Crystal & Symmetry & Case & Functional & Remark & Valence band maximum below the vacuum level [eV] & experiment \\
\hline
Hf3S4Se2 & Cm & sheet, 2 layers & PBE+D3(BJ) & - & 5.8 & - \\
AgInTe2 (silver indium telluride) & R3m, No. 160 & (11-20) surface plane, 6.6 Å film & DFT (PBEsol) & - & 4.7 & - \\
Ag2HgSiTe4 & I-42m & (100) surface, 12.6 Å film & DFT (PBEsol) & - & 5.4 & - \\
CaGa2As2(11-20) slab & R-3m, No. 166 & 4.0 Å film & DFT (PBE) & - & 4.1 & - \\
cristobalite-like germanium diselenide(110) slab & I-42d, No. 122 & 12.2 Å film & DFT (PBE) & - & 5.9 & - \\
ordered Mg0.5Zn0.5O(11-20) slab & P-6m2, No. 187 & 5.3 Å film & HSE06@PBE & - & 6.3 & - \\
rutile titania(001) slab & - & 5.9 Å film & PBE+U & - & 6.8 & ionisation energy = 7.57 eV (single crystal, (001) face, UPS work function plus XPS valence-band edge) \\
zinc-blende boron phosphide(110) slab & - & 19.2 Å film & r2SCAN meta-GGA & - & 5.7 & - \\
ordered MoS1.5Te0.5 & Cm, No. 8 & two-dimensional structure, 2 layers & PBE+D3(BJ) & - & 5.1 & - \\
orthorhombic barium iodide(001) slab & - & 5.4 Å film & DFT (PBE) & - & 6.7 & - \\
PbTe (lead(II) telluride) & - & thin (010)-oriented layer, about 8 Å thick & DFT-LDA & - & 4.9 & - \\
Hf2ZrSeS5 & - & two-dimensional structure & HSE06@PBE & - & 6.5 & - \\
In2Ga3Sb5 & Imm2 & (100) surface, 6.7 Å film & WC & - & 4.6 & - \\
SnBiSbTe4 & R3m & sheet, 2 layers & rev-vdW-DF2 & doubtful & 5.0 & - \\
rhombohedral tungsten disulphide & - & two-dimensional structure, 4 layers & HSE06@PBE & doubtful & 5.1 & WS2 (R3m): ionisation energy = 5.74 eV (film, 1 layer) \\
Pb5Se4Te & C2/m & (100) surface, 18.9 Å film & HSE06@PBE & - & 4.8 & - \\
ZnSiN2 (zinc silicon nitride) & R-3m, No. 166 & (11-20) surface plane, 5.7 Å film & revPBE+D3(BJ) & - & 5.0 & - \\
Bi3Sb3Se8S & - & sheet & LAK & - & 5.8 & - \\
GeAsSe & Pnna, No. 52 & two-dimensional structure, 1 layer & PBE+D3(BJ) & - & 5.6 & - \\
Li2PtF6 (lithium hexafluoroplatinate(IV)) & P42/mnm, No. 136 & (001) surface plane, 13.7 Å film & DFT-LDA & - & 6.9 & - \\
beta-Ga2O3 & C2/m & (001) surface, 16.9 Å film & DFT (PBEsol) & - & 6.8 & - \\
ordered Sn0.75Ge0.25O & P21, No. 4 & two-dimensional structure, 1 layer & rev-vdW-DF2 & doubtful & 5.3 & - \\
Cd5SSe2Te2 & R3m & (11-20) surface, 4.5 Å film & DFT (PBE) & - & 5.7 & - \\
α-tin monoselenide & Pnma, No. 62 & two-dimensional structure, 2 layers & rev-vdW-DF2 & - & 4.5 & SnSe (orthorhombic (GeS-type, Pnma)): ionisation energy = 4.92 eV ((100) face, XPS secondary cut-off) \\
tetragonal rutile stannic oxide(001) slab & - & 8.1 Å film & revPBE+D3(BJ) & - & 6.4 & SnO2 (P42/mnm): ionisation energy = 7.9 eV (valence band maximum relative to vacuum) \\
Bi4Sb2Te9 & - & two-dimensional structure & r2SCAN meta-GGA & - & 5.3 & - \\
Al4GeO8(001) slab & C2/m, No. 12 & 22.8 Å film & HSE06@PBE & - & 7.9 & - \\
GeSiO4 & P21/c & (010) surface, 10.9 Å film & DFT (PBEsol) & - & 8.2 & - \\
ordered Ga0.5Al0.5N(11-20) slab & P3m1, No. 156 & 6.3 Å film & DFT-LDA & - & 6.2 & - \\
PbCl2 (lead(II) chloride) & Fm-3m, No. 225 & (110) surface plane, 7.3 Å film & RPBE & - & 6.3 & - \\
α-cristobalite germania(001) slab & P41212, No. 92 & 9.0 Å film & PBEsol+D3(BJ) & - & 8.0 & - \\
Ba4In2S5Te2(100) slab & P4/mbm, No. 127 & 4.2 Å film & DFT (PBE) & - & 4.6 & - \\